DFT results

RaSrTh<sub>2</sub>O<sub>6</sub> (radium strontium thorium oxide) in Pmn2<sub>1</sub>, #31; DFT-r2SCAN; magnetic moment 0.0 μB per atom
Ba5Po3F4 in P4/mmm; r2SCAN+rVV10; volume 29 Å³ per atom
CsBa<sub>4</sub>Au<sub>3</sub>Sb<sub>2</sub> (cesium barium gold antimonide) in R3m, #160; r2SCAN+rVV10; formation energy -0.9 eV per atom
Na2Se2 in P63/mmc; r2SCAN+rVV10; formation energy -1.0 eV per atom; vs expt.: formation enthalpy -193.9 kJ/mol for NaSe, or -1.005 eV/atom (reaction calorimetry in liquid ammonia)
CuVF<sub>6</sub> (copper vanadium fluoride) in P-1, #2; r2SCAN+U; volume 12 Å³ per atom
Fe<sub>3</sub>Ge (iron germanide) in Pm-3m, #221, transition: Curie; PBE force theorem, mean field; mean-field Curie temperature by the force theorem 1320 K
Lu<sub>4</sub>Ni<sub>3</sub>O<sub>9</sub> (lutetium nickel oxide) in C2/m, #12; DFT-r2SCAN; density 9.30 g/cm³; energy above competing phases 120 meV/atom; cohesive energy 6.28 eV/atom
paraelectric SbSI in Pnma; an optimally tuned hybrid with spin-orbit coupling; calculated band gap 2.3 eV; vs expt.: optical gap 1.95 eV (paraelectric, 300 K, optical absorption edge)
MgCl2·H2O in Pnma; r2SCAN+rVV10; formation energy -1.7 eV per atom; vs expt.: formation enthalpy -231.15 kcal/mol for MgCl2(H2O)
KInZrS<sub>4</sub> (potassium indium zirconium sulfide) in P2<sub>1</sub>/m, #11; DFT-r2SCAN; density 3.29 g/cm³; energy above competing phases -1 meV/atom; cohesive energy 4.40 eV/atom
TlI-type stannous sulfide; r2SCAN+rVV10; share of Sn s in the valence edge 42 %
rhombohedral Bi2Se3 in R-3m; HSE06+D3; calculated least direct gap 0.75 eV; density 7.81 g/cm³; energy above competing phases -61 meV/atom; vs expt.: band gap 0.27 eV (tetradymite, 298 K), density 7.51 g/cm³ (298 K)